First-principles data

At the PBEsol level, monoclinic tungsten dioxide (constrained to the HfO2 lattice) shows a calculated bandgap of 0.0 eV.
Measurements on Na2CO3 (C2/m) find a highest zone-centre phonon of 1425 cm⁻¹ (film, 80 K, infrared absorption). According to PBE, sodium carbonate (Na2CO3) [C2/m] (remark: without LO-TO splitting) has a highest phonon wavenumber at q = 0 (without LO–TO splitting) of 1405 1/cm.